First-principles data

As measured, unstrained BaMnO3 (β, hexagonal, P63/mmc) has a = 5.669, c = 9.375 Å (X-ray diffraction) and a density of 6.07 g/cm³ (pycnometry).
Q: What does PBEsol give for 4H-BaMnO3 (P63/mmc) (-1.5% biaxial strain in the (11-20) plane) (remark: not the ground state)?
A: The cell parameter a is 5.567 Å, the length of lattice vector c is 9.046 Å, the calculated density is 6.492 g/cm^3, the average nearest-neighbor distance is 2.075 Å, the distance from manganese to the closest atom in its first coordination shell is 1.893 Å and the longest Mn–X distance (X = first-shell neighbor) is 1.917 Å.

Task: estimate the PBEsol result for C2HfNb (P-6m2).
Answer: average DOS within approximately ±0.2 eV of the Fermi level 0.444 states/eV per atom

Task: estimate the LDA result for Fe2MnNi5 (C222) (biaxially strained by +3% in the (001) plane, cell otherwise fixed).
Answer: net spin moment 1.45 μB/atom

In experiments on CuNi2Sn (Fm-3m), a = 5.932 Å (diffraction).
Q: What does PBEsol give for L21 CuNi2Sn?
A: The calculated density is 9.698 g/cm^3, the average nearest-neighbor distance is 2.554 Å, the cell parameter a is 5.898 Å and the avg. NN distance at the Ni site (8 neighbors) is 2.554 Å.

Task: estimate the r²SCAN result for BaSrTi2O6 (BST50) (P4/mmm) ((110) plane strained biaxially by -1.5%).
Answer: harmonic average of the effective mass of holes over crystal directions 1.220 mₑ, strain energy per atom 7.411 meV atom⁻¹ and mean in-plane normal stress in the tension-positive convention -6.235 GPa

As measured, BeI2 (Ibam) has a volume of 34.29 Å³/atom (diffraction).
Task: estimate the r2SCAN+D3(BJ) result for α-beryllium iodide (Ibam).
Answer: volume 34.5 Å³ per atom

Q: What does HSE06 give for ZnGa6SiN8 (Pm) (on the lattice of ZnIn6SiN8) (remark: doubtful: the step to a band edge, which was taken from another method's bands, may not hold here)?
A: The computed band gap is 1.46 eV.

Task: estimate the PBE result for AlO6Sc3 (R3) (remark: doubtful).
Answer: m_e* 2.63 mₑ

Task: estimate the HSE06 result for AlBi2CoO6 (R3).
Answer: computed band gap 3.01 eV

Task: estimate the PET-OMat-S (machine-learned potential) result for MnZn3 (P4/mmm) (biaxially strained by +2.25% in the (100) plane, cell otherwise fixed) (remark: doubtful).
Answer: strain energy per atom 7.579 meV atom⁻¹ and mean in-plane normal stress in the tension-positive convention 1.638 GPa

Task: estimate the Tersoff (force field) result for Ge5Si (Imm2) ((001) plane strained biaxially by +1.5%).
Answer: strain energy per atom 4.667 meV atom⁻¹ and mean in-plane normal stress in the tension-positive convention 2.204 GPa

Task: estimate the PBE result for GaIn2Sb3 (Imm2).
Answer: calculated density 5.371 g/cm^3, average nearest-neighbor distance 2.755 Å, cell parameter a 4.592 Å, unit-cell parameter b 13.78 Å, length of lattice vector c 6.497 Å and avg. NN distance at the Sb site (4 neighbors) 2.814 Å

Q: What does PBEsol give for Co5Re3 (Pmm2)?
A: The computed band gap is 0.00 eV.

Q: What does LDA give for Al3B5N8 (P3m1) (at 2 GPa)?
A: The volume is 9.0 Å³ per atom.

Task: estimate the PBEsol result for Pb2ZrTiO6 (PZT 50/50) (Pmm2) ((100) plane strained biaxially by -1%).
Answer: longest O–X distance (X = first-shell neighbor) 2.081 Å and (100) out-of-plane strain 0.759 %

Task: estimate the PBE result for HgZnSeTe (P3m1) (on the lattice of CdZnSeTe).
Answer: lowest ω_opt(Γ) (< 0 if imaginary) 27.69 1/cm

Task: estimate the PBE+U result for Cr6O12Re (R-3).
Answer: maximum local spin moment 3.030 μB

Q: What does GFN1-xTB (tight binding) give for ordered W0.25Mo0.75S2 (P-6m2) (+1.5% [11-20] uniaxial strain)?
A: The harmonic average of the effective mass of holes over crystal directions is 1.001 mₑ.

Q: What does revPBE+D3(BJ) give for CsRbGe2Cl6 (Pm) (+0.8% uniaxial strain along [100])?
A: The computed band gap is 3.78 eV.

Task: estimate the HSE06@PBE result for KSbO3 (potassium metaantimonate) (Pnma) ((100) plane strained biaxially by -1.2%) (remark: doubtful: a single step from semilocal orbitals may not be sound here).
Answer: computed E_g (direct) 0.591 eV

Task: estimate the MACE-MPA-0 (machine-learned potential) result for CaPbTi2O6 (Pmm2) (remark: doubtful: it relaxed to a cell whose proportions differ from the given one's by over 8%).
Answer: volume 13.8 Å³ per atom

Q: What does PBEsol give for HfO6Sr2Zr (P4/mcc) (remark: doubtful)?
A: The harmonic average of the effective mass of holes over crystal directions is 2.613 mₑ.

Q: What does r²SCAN give for Co3Fe13 (P4/mmm)?
A: The volume is 11.5 Å³ per atom.

Q: What does BLYP give for Bi2CsMn2 (I4/mmm) (remark: not the ground state; doubtful: it includes the strain energy of another functional's geometry)?
A: The E_f is 0.02 eV per atom.